{"formula": "trigonal BaAlSiH", "sg": "P3m1", "case": "biaxially strained by +3% in the (10-10) plane", "xc": "PET-OMAD-S+D3(BJ) (machine-learned potential)", "atomic volume [Å³ per atom]": 20.3}
{"formula": "monoclinic Ca3SmMn4O12", "sg": "Pm", "xc": "PBE+U", "atomic volume [Å³ per atom]": 11.1}
{"formula": "rocksalt titanium carbide", "xc": "DFT-LDA", "atomic volume [Å³ per atom]": 9.6, "experiment": "volume = 10.13 Å³/atom (diffraction)"}
{"formula": "monoclinic ZrMo5N6", "sg": "C2/m", "xc": "DFT (PBEsol)", "atomic volume [Å³ per atom]": 10.1}